KLuP2S6 [Fdd2]
functional: HSE
calculated direct gap Eg^dir: 4.14 eV

hexagonal potassium dithionate [No. 186]
functional: GGA-PBE
calculated direct gap Eg^dir: 5.02 eV

tetragonal BaCu2Se2 [No. 139], spin-paired calculation
functional: r²SCAN
calculated direct gap Eg^dir: 0.70 eV
observed: BaCu2Se2 (Pnma): optical gap = 1.8 eV (roughly, at room temperature, by optical transmission and diffuse reflectance, on a polycrystal)

HgV2O6 [I41]
functional: GGA-PBE
calculated direct gap Eg^dir: 3.12 eV

hexagonal BaBi2O4 [No. 194]
functional: r²SCANh
calculated direct gap Eg^dir: 3.79 eV
density: 7.20 g cm⁻³
decomposition energy (negative if stable): 126 meV atom⁻¹

orthorhombic BaCaGe [No. 62]
functional: HSE
calculated direct gap Eg^dir: 0.67 eV
density: 4.10 g cm⁻³
decomposition energy (negative if stable): -41 meV atom⁻¹

tetragonal radium fluoride [No. 129]
functional: r²SCAN0
calculated direct gap Eg^dir: 9.16 eV
density: 7.47 g cm⁻³
decomposition energy (negative if stable): 56 meV atom⁻¹
observed: RaF2 (cubic, Fm-3m): density = 6.7 g/cm³ (298 K)

trigonal LiTlAlF6 [No. 163]
functional: r²SCAN
calculated direct gap Eg^dir: 0.69 eV

NaMgSb [P4/nmm]
functional: HSE
calculated direct gap Eg^dir: 1.69 eV

Ag2CaO2 [I41/amd]
functional: r²SCAN
calculated direct gap Eg^dir: 1.66 eV

orthorhombic CuNiO2 [No. 63]
functional: r²SCAN
calculated direct gap Eg^dir: 1.10 eV

trigonal CaMg5P4 [No. 164]
functional: HSE
calculated direct gap Eg^dir: 2.79 eV
density: 2.32 g cm⁻³
decomposition energy (negative if stable): 18 meV atom⁻¹

hexagonal LiGeP [No. 186]
functional: rev-vdW-DF2
calculated direct gap Eg^dir: 1.61 eV

Th3Pt3Sb4 [I-43d]
functional: GGA-PBE
calculated direct gap Eg^dir: 0.88 eV

monoclinic FeS2O6F2 [No. 5]
functional: r²SCAN+U
calculated direct gap Eg^dir: 3.35 eV

monoclinic SbSe2Br7 [No. 11]
functional: HSE
calculated direct gap Eg^dir: 1.11 eV

tetragonal TlFeS2 [No. 119]
functional: r²SCAN
calculated direct gap Eg^dir: 1.15 eV

Ba2YAg5S6 [C2/m]
functional: HSE
calculated direct gap Eg^dir: 2.38 eV
density: 5.55 g cm⁻³
decomposition energy (negative if stable): -6 meV atom⁻¹

rhombohedral Li5TlO3 [No. 160]
functional: r²SCANh
calculated direct gap Eg^dir: 2.71 eV
density: 4.88 g cm⁻³

rhombohedral Ba3Ta2O8 [No. 166]
functional: HSE
calculated direct gap Eg^dir: 6.11 eV

orthorhombic Ti3N3IBr2 [No. 59], spin-paired calculation
functional: r²SCAN+rVV10
calculated direct gap Eg^dir: 0.08 eV

Ba2Ta4Se5S3 [Cm]
functional: HSE
calculated direct gap Eg^dir: 1.05 eV

cubic antiperovskite Rb3OBr
functional: HSE
calculated direct gap Eg^dir: 1.61 eV

FeVO3 [R-3]
functional: HSE
calculated direct gap Eg^dir: 1.86 eV
density: 5.11 g cm⁻³